Task: estimate the hybrid DFT (HSE06) result for InGa<sub>2</sub>Ge (#123) (remark: doubtful).
Answer: density of states N(E) averaged over approximately E<sub>F</sub> ± 0.2 eV 0.417 states/eV per atom and Fermi velocity averaged over the Fermi surface 11.49 10⁵ m/s

Q: What does DFT (r2SCAN) give for BeZnGe<sub>2</sub>Bi<sub>4</sub> (#82)?
A: The density of states N(E) averaged over approximately E<sub>F</sub> ± 0.2 eV is 0.063 states/eV per atom.

Task: estimate the DFT-PBEsol result for LaEr<sub>2</sub>Al (#123) (lattice fixed to that of LaEr<sub>2</sub>In) (remark: doubtful).
Answer: density of states N(E) averaged over approximately E<sub>F</sub> ± 0.2 eV 3.595 states/eV per atom

Q: What does hybrid DFT (HSE06) give for full-Heusler Co<sub>2</sub>FeSi?
A: The density of states N(E) averaged over approximately E<sub>F</sub> ± 0.2 eV is 0.115 states/eV per atom, the spin polarisation in the vicinity of the Fermi level is 100 % and the max. atomic spin moment m<sub>s</sub> is 3.312 μ_B.
Measurements on it find an ordered moment of 2.6 μB (L2_1 full Heusler, for Fe, 300 K, XMCD at L2).

Task: estimate the DFT (r2SCAN) result for MgVRh<sub>2</sub> (#123).
Answer: density of states N(E) averaged over approximately E<sub>F</sub> ± 0.2 eV 0.991 states/eV per atom, Fermi velocity averaged over the Fermi surface 3.117 10⁵ m/s, Drude ħω_p (rms average over x, y and z) 4.914 eV, intraband plasma frequency ω<sub>p</sub> (E ∥ ab) 4.296 eV, ω<sub>p</sub> ∥ c 5.961 eV and direction-averaged ρλ 7.847 10⁻¹⁶ Ω m²

Task: estimate the DFT (r2SCAN) result for BaCu<sub>2</sub>Ga (#166).
Answer: density of states N(E) averaged over approximately E<sub>F</sub> ± 0.2 eV 0.475 states/eV per atom, Fermi velocity averaged over the Fermi surface 6.042 10⁵ m/s, Drude ħω_p (rms average over x, y and z) 5.207 eV, intraband plasma frequency ω<sub>p</sub> (E ∥ ab) 6.184 eV, ω<sub>p</sub> ∥ c 2.203 eV and direction-averaged ρλ 14.52 10⁻¹⁶ Ω m²

Task: estimate the PBEsol+SOC result for SrCo<sub>2</sub>Ge<sub>2</sub> (#139).
Answer: density of states N(E) averaged over approximately E<sub>F</sub> ± 0.2 eV 0.482 states/eV per atom

Task: estimate the DFT-PBEsol result for VPbO<sub>2</sub> (#166) (uniaxial strain ε = +3% along [1-100]).
Answer: density of states N(E) averaged over approximately E<sub>F</sub> ± 0.2 eV 0.819 states/eV per atom, Fermi velocity averaged over the Fermi surface 2.389 10⁵ m/s, spin polarisation in the vicinity of the Fermi level 88.78 %, max. atomic spin moment m<sub>s</sub> 1.480 μ_B and longitudinal stress in uniaxial tension (+) or compression (−) 1.781 GPa